Within rev-vdW-DF2, Cs7BiTe in Amm2 is found to have a ΔH<sub>f</sub> of -0.5 eV atom⁻¹.

The (10-11) surface of BaAgBi in P63/mmc (another cut) was studied in r2SCAN, where its surface energy equals 0.7 J/m2.

The (001) facet of CsMgPt<sub>5</sub>P<sub>2</sub> in P4/mmm, tetragonal (another cut) was studied in r2SCAN+rVV10, where its surface energy equals 0.8 J/m2.

Within r2SCAN+rVV10, the (010) facet of PbYCuS<sub>3</sub> in Pnma, orthorhombic (against: CdTe) is found to have an ionisation potential from a semi-local functional of 4.78 eV and a semi-local DFT electron affinity (EA) of 2.94 eV.

HfIr2Pt in P4/mmm was studied in r2SCAN, where its ΔH<sub>f</sub> equals -1.0 eV atom⁻¹.

Within r2SCAN, TaMoBeB in Amm2, orthorhombic is found to have a theoretical density of 10.85 g/cm3, a decomposition energy ΔE<sub>d</sub> (compound minus competing phases) of 14 meV/atom, a cohesive energy E<sub>c</sub> of 6.49 eV atom⁻¹ and a DOS(E<sub>F</sub>) of 0.13 per eV per atom.

Ag(100)|NiO|NiO|MgO at +0.7% strain was studied in VASP (PBE+U), where its work function equals 2.94 eV, its E<sub>ord</sub> equals 48.2 meV and its separation work equals 0.469 J/m2.

Rh<sub>2</sub>VSn in Fm-3m, cubic was studied in r2SCAN, where its volume equals 15 Å³ per atom. Experiment gives Rh2VSn (Fm-3m) a volume of 14.84 Å³/atom (diffraction).

Within PBE, the (111) facet of Heusler YCu<sub>2</sub>In in Fm-3m, cubic is found to have a surface energy of 1.2 J/m2.

Zr<sub>2</sub>AsS<sub>2</sub> in R-3m, rhombohedral was studied in r2SCAN, where its volume equals 23 Å³ per atom.

Within r2SCAN, NiGe<sub>2</sub> (nickel digermanide) in Cmce, orthorhombic is found to have a theoretical density of 7.62 g/cm3, a decomposition energy ΔE<sub>d</sub> (compound minus competing phases) of 89 meV/atom, a cohesive energy E<sub>c</sub> of 4.22 eV atom⁻¹ and a DOS(E<sub>F</sub>) of 0.37 per eV per atom.

Within DD-r2SCANH with spin-orbit coupling, scheelite-type silver pertechnetate is found to have a calculated band gap of 3.1 eV.

ferroelectric tin hexathiohypodiphosphate was studied in r2SCAN+rVV10, where its theoretical density equals 3.50 g/cm3, its decomposition energy ΔE<sub>d</sub> (compound minus competing phases) equals -26 meV/atom and its cohesive energy E<sub>c</sub> equals 3.68 eV atom⁻¹. As measured, it has a density of 3.54 g/cm³ (298 K).

Gd3Sc3IrPd2 in P-62m was studied in PBE, where its theoretical density equals 8.07 g/cm3, its decomposition energy ΔE<sub>d</sub> (compound minus competing phases) equals 13 meV/atom, its cohesive energy E<sub>c</sub> equals 4.91 eV atom⁻¹ and its DOS(E<sub>F</sub>) equals 1.21 per eV per atom.

Within PBE, LaZrPt in I4/mmm, tetragonal is found to have a volume of 25 Å³ per atom.

Within r2SCAN+rVV10, RbAcSbH in P4/nmm, tetragonal is found to have a net magnetization of 0.0 Bohr magnetons per atom.